DFT results

Calculations on D03 triiron silicide with DFT (PBEsol) yield a density of states within about 0.2 eV of the Fermi level of 0.904 states/eV per atom, a mean Fermi velocity of 2.086 10⁵ m/s, a spin polarisation near the Fermi level of 13.19 % and a largest spin moment on one atom of 2.484 μB. Measurements on it find an ordered moment of 1.35 μB (DO3 ordered, for Fe, polarized neutron diffraction).
With rSCAN, we obtain for RhPdZnAl (#99) a density of states within about 0.2 eV of the Fermi level of 0.297 states/eV per atom and a mean Fermi velocity of 6.176 10⁵ m/s.
Calculations on WMoPt2 (P4/mmm) (on the lattice of WMoRh2) with DFT-LDA yield a density of states within about 0.2 eV of the Fermi level of 0.961 states/eV per atom.
With r2SCAN+SOC, we obtain for PtPdIn (#12) (+5.4% shear strain between [010] and [001]) a density of states within about 0.2 eV of the Fermi level of 0.334 states/eV per atom, an energy relative to the unstrained cell of 9.534 meV/atom and a shear stress of 3.407 GPa.
With AM05, we obtain for Sc2GaAl (Pmma) a density of states within about 0.2 eV of the Fermi level of 0.453 states/eV per atom.
Calculations on Sn<sub>3</sub>Si<sub>7</sub> (#119) (-0.5% biaxial strain in the (001) plane) with MS1 yield a density of states within about 0.2 eV of the Fermi level of 0.092 states/eV per atom, an energy relative to the unstrained cell of 0.631 meV/atom and a mean in-plane stress, positive in tension of -0.748 GPa.
With DFT (PBEsol), we obtain for HfZr4Cu (P4/mmm) (on the lattice of HfZr4Ag) a density of states within about 0.2 eV of the Fermi level of 1.141 states/eV per atom.
Calculations on BaRh (#194) with DFT (PBEsol) yield a density of states within about 0.2 eV of the Fermi level of 0.629 states/eV per atom, a mean Fermi velocity of 5.240 10⁵ m/s, a shear modulus (Hill average) of 16.35 GPa, a Young's modulus (Hill average) of 44.46 GPa, an elastic constant C11 of 67.03 GPa and an elastic constant C12 of 35.41 GPa.
Calculations on VAg<sub>3</sub> (#221) (on the lattice of VPd3) with MS1 yield a density of states within about 0.2 eV of the Fermi level of 0.563 states/eV per atom, a mean Fermi velocity of 3.760 10⁵ m/s, a spin polarisation near the Fermi level of 20.45 % and a largest spin moment on one atom of 2.556 μB.
Calculations on BaAlAu2Zn (I-4m2) with DFT (PBEsol) yield a density of states within about 0.2 eV of the Fermi level of 0.531 states/eV per atom, a shear modulus (Hill average) of 16.38 GPa, a Young's modulus (Hill average) of 45.51 GPa, an elastic constant C11 of 94.56 GPa, an elastic constant C12 of 53.14 GPa and an elastic constant C13 of 60.33 GPa.
Calculations on CaYAu<sub>2</sub>Ga<sub>4</sub> (#38) with DFT (PBEsol) yield a density of states within about 0.2 eV of the Fermi level of 0.234 states/eV per atom, a shear modulus (Hill average) of 53.96 GPa, a Young's modulus (Hill average) of 135.0 GPa, a Poisson's ratio (Hill average) of 0.251, a longitudinal speed of sound in a polycrystal of 4.279 km/s and a transverse speed of sound in a polycrystal of 2.467 km/s.
Calculations on InGaAs<sub>2</sub> (#25) with HSE06 hybrid DFT yield a density of states within about 0.2 eV of the Fermi level of 0.310 states/eV per atom.
With DFT (PBEsol), we obtain for NiAs-type niobium monosulfide (started as NiAs type) a density of states within about 0.2 eV of the Fermi level of 0.654 states/eV per atom, a mean Fermi velocity of 5.216 10⁵ m/s, a Drude plasma energy (mean over directions) of 6.324 eV, a Drude plasma energy (in the basal plane) of 6.406 eV, a Drude plasma energy (along c) of 6.158 eV and a resistivity times mean free path, ρλ (mean over directions) of 7.713 10⁻¹⁶ Ω m².
With DFT (PBEsol), we obtain for WSi (#198) a density of states within about 0.2 eV of the Fermi level of 0.579 states/eV per atom.
With DFT-LDA, we obtain for B<sub>2</sub>Al<sub>2</sub>N<sub>3</sub>As (#25) a density of states within about 0.2 eV of the Fermi level of 0.176 states/eV per atom.
With rMS-RPBEl, we obtain for AuPAs (P3m1) a density of states within about 0.2 eV of the Fermi level of 0.392 states/eV per atom.